formula	symmetry	system	method	remark	result	measured
In7N2P4As	R3m, no. 160	-	DFT-PBEsol	without LO-TO splitting	highest optical phonon frequency at Γ 500 cm⁻¹	-
Zr3Ga	Pmmn	-	DFT-PBEsol	-	formation energy per atom -0.31 eV atom⁻¹	-
KTlTeSe4	Cm, no. 8	ε_biax = +1.6% in the (001) plane	DFT-PBEsol	-	cell volume per atom 29.1 Å³ per atom	-
Cd3HgS3Se	Amm2, no. 38	-	Stillinger-Weber (force field)	-	K0 61 GPa	-
AgLaF4	P4/mmm, no. 123	-	r2SCAN+D3(BJ)	-	calculated electronic band gap 3.22 eV	-
ScAu4	I4/m	-	BEEF-vdW	-	DOS near EF (about ±0.2 eV) 0.324 states/eV per atom	-
Rh2AuAl	P4/mmm, no. 123	-	MS2	doubtful: it includes the strain energy of another functional's geometry	formation energy per atom -0.39 eV atom⁻¹	-
RbKMgH4	I4mm, no. 107	under 5 GPa pressure	HSE06+BSE	-	exciton binding energy (lowest direct state) 0.552 eV; index of refraction n at a wavelength of 589 nm accounting for electron-hole attraction 2.033	-
BaScGeF	P4/nmm	on the lattice of BaAlGeF	DFT-r2SCAN	-	minimum optical phonon frequency ω_min at the Γ point (imaginary modes negative) 79.45 cm⁻¹	-
cubic calcium metasilicate perovskite	-	-	DFT-HSE06	-	calculated electronic band gap 5.83 eV	-
YPt2Au3	Imm2, no. 44	-	DFT-PBEsol	-	DOS near EF (about ±0.2 eV) 0.290 states/eV per atom; intraband plasma frequency ωp (isotropic average) 3.463 eV; orientation-averaged ρλ product 22.69 10⁻¹⁶ Ω m²	-
AgGaSe2	R-3m	-	HSE03	-	calculated electronic band gap 0.65 eV	AgGaSe2 (I-42d): band gap = 1.83 eV
PdNi2AgSn2	Cmmm, no. 65	-	BEEF-vdW	-	cell volume per atom 18.9 Å³ per atom	-
Pd4Se	P-421c	-2% biaxial strain in the (001) plane	DFT-r2SCAN	-	minimum optical phonon frequency ω_min at the Γ point (imaginary modes negative) 67.52 cm⁻¹	-
WMoSi3C5	R3m	-	PET-OMat-S (machine-learned potential)	-	modulus of rigidity (Hill average) 84.77 GPa; modulus of elasticity (Hill average) 224.4 GPa; elastic constant C11 341.6 GPa; elastic constant C12 153.8 GPa; elastic constant C13 121.0 GPa; elastic constant C33 436.3 GPa	-
VZr2S6	P-31m, no. 162	-	DFT-r2SCAN	-	DOS near EF (about ±0.4 eV) 0.354 states/eV per atom; spin polarization near the Fermi level 85.47 %; highest spin magnetic moment among all atomic sites 1.167 μB	-